[DFT-r2SCAN] CuAl2CGe (P3m1) (remark: doubtful: it includes the strain energy of another functional's geometry): formation energy = 0.26 eV per atom
[DFT (LDA)] zinc-blende SrO (F-43m): formation energy = -2.90 eV per atom; vs experiment: SrO (NaCl type, Fm-3m): formation enthalpy = -3.068 eV/atom (298 K)
[DFT-PBEsol] IrMoO5 (Amm2): formation energy = -1.37 eV per atom
[PET-OMat-S (machine-learned potential)] LaPt2Si2 (P4/nmm): formation energy = -1.12 eV per atom
[DFT-PBE] layered LiCoO2 (R-3m): formation energy = -1.50 eV per atom; vs experiment: formation enthalpy = -678.1 kJ/mol (powder, 298 K, high-temperature oxide melt drop solution calorimetry)
[DFT (LDA)] Ag2B3 (P6_3/mmc) (remark: doubtful: it includes the strain energy of another functional's geometry): formation energy = 0.81 eV per atom
[DFT-r2SCAN] Sb2RuAlO6 (C2/m) (remark: doubtful: it includes the strain energy of another functional's geometry): formation energy = -1.48 eV per atom
[SCAN] WRe2O9 (P4/mmm) (remark: doubtful: it includes the strain energy of another functional's geometry): formation energy = -1.83 eV per atom
[SevenNet-l3i5 (machine-learned potential)] Hf2CN (P4/mmm): formation energy = -1.46 eV per atom
[MACE-MPA-0 (machine-learned potential)] Ag2CuBi (P3m1): formation energy = 0.24 eV per atom
[DFT (LDA)] Sn2CSe6 (C222) (remark: doubtful: it relaxed to a cell whose proportions differ from the given one's by over 8%): formation energy = 0.43 eV per atom
[DFT-PBE] TiRuC (P-62m): formation energy = -0.30 eV per atom
[DFT-PBEsol] AgAl (P-6m2): formation energy = -0.08 eV per atom
[rSCAN] LuVS4 (I4_1/amd) (remark: doubtful: it includes the strain energy of another functional's geometry): formation energy = -1.36 eV per atom
[DFT (LDA)] NiSnSb2 (R3m): formation energy = 0.21 eV per atom
[DFT-PBE] NaBr (P6_3/mmc), P-62m starting geometry: formation energy = -1.60 eV per atom; vs experiment: NaBr (Fm-3m): formation enthalpy = -361 kJ/mol (compiled standard enthalpy)
[DFT-r2SCAN] ZrTaTi6Si8 (Pmm2): formation energy = -0.48 eV per atom
[optB86b-vdW] Nb2Sn2S3Se5 (P3m1) (remark: doubtful: it includes the strain energy of another functional's geometry): formation energy = -0.53 eV per atom
[PET-OMat-S (machine-learned potential)] SrFePt (Imma): formation energy = -0.27 eV per atom
[DFT (LDA)] MoSSe (P-6m2), ordered, space group P-6m2, 35% unlike pairs (remark: doubtful: it includes the strain energy of another functional's geometry): formation energy = -0.90 eV per atom
[SevenNet-0 (machine-learned potential)] RbZn2BO3Br2 (R32): formation energy = -1.82 eV per atom
[PET-OMat-S (machine-learned potential)] Cr2CoGa (Fm-3m): formation energy = 0.15 eV per atom
[DFT-PBE] Nb3TiN4 (P-6m2): formation energy = -1.23 eV per atom
[DFT-PBEsol] RbNbS3 (Amm2): formation energy = -1.02 eV per atom